DFT results

With PET-OMAD-S (machine-learned potential), we obtain for MgLa2Y [P4/mmm] (remark: doubtful: it relaxed to a cell whose proportions differ from the given one's by over 8%) a volume of 31.4 Å³/atom.

With HSE, we obtain for Au3Al2 [I4/mmm] (remark: doubtful: it includes the strain energy of another functional's geometry) an energy of formation of -0.32 eV/atom.

Calculations on BaCaSr4In2O2 [I4/mmm] with r²SCAN (remark: without LO-TO splitting) yield a top optical phonon of 303 cm-1.

Calculations on Fe3NiB2 [Fmm2] with HISS yield a density of states within about 0.2 eV of the Fermi level of 0.262 states/eV per atom, a spin polarisation near the Fermi level of -9.93 % and a largest spin moment on one atom of 3.186 μB.

With r²SCAN, we obtain for Mn3Co4Ru2Bi3 [Imm2] a density of states within about 0.4 eV of the Fermi level of 0.411 states/eV per atom, a spin polarisation near the Fermi level of 46.98 %, a highest zone-centre vibration of the computed cell of 220.1 cm⁻¹, a largest spin moment on one atom of 3.784 μB and an energy of mixing from MnRu2Bi and MnCo2Bi in the Fm-3m structure of 19.25 meV/atom.

With r²SCAN, we obtain for La2AlGa [Amm2] (on the lattice of La2AlSi) (remark: without LO-TO splitting) a top optical phonon of 293 cm-1.

Calculations on B3As2Sb [I-4m2] (+2% biaxial strain in the (001) plane) with r²SCAN yield a lattice constant a of 3.564 Å, a lattice constant c of 14.72 Å, a density of 5.397 g/cm³, a mean distance to the nearest neighbour of 2.144 Å, a shortest distance from As to its first shell of neighbours of 2.123 Å and a longest distance from As to its first shell of neighbours of 2.130 Å.

With DFT-LDA, we obtain for ZrSnO4 [I41/amd] a volume of 12.6 Å³/atom.

With GGA-PBEsol, we obtain for LaMn2Ge2N [Cmmm] (+2% biaxial strain in the (001) plane) a net moment of 0.00 μB/atom.

With PBE0, we obtain for zinc-blende cadmium selenide [F-43m] (+3% biaxial strain in the (111) plane, other dimensions held) a calculated smallest direct gap of 1.661 eV. Measurements on unstrained CdSe (zincblende, F-43m) find a band gap of 1.7 eV (300 K).

Calculations on Ca3Te2Se [Immm] with GGA-PBEsol yield an energy of formation of -1.77 eV/atom.

With r2SCAN+D3(BJ), we obtain for strontium zinc oxide (SrZnO2) [R-3m] a volume of 18.5 Å³/atom. In the lab, SrZnO2 (Pnma) shows a volume of 13.90 Å³/atom (diffraction).

Calculations on NaLuPo2 [R-3m] with PET-MAD-S 1.6 (machine-learned potential) yield a volume of 32.3 Å³/atom.

Calculations on CuCdAlS3 [Cm] with DFT-LDA yield a volume of 19.7 Å³/atom.

Calculations on SrCaF4 [I41/amd] with HSE06+BSE yield a binding energy of the lowest direct exciton of 1.205 eV and a refractive index at 589 nm with excitons of 1.523.

Calculations on AgAlSe2 [P3m1] with GW (G0W0@HSE06) yield a calculated band gap of 2.21 eV. In experiments on AgAlSe2 (I-42d), the band gap is 2.55 eV.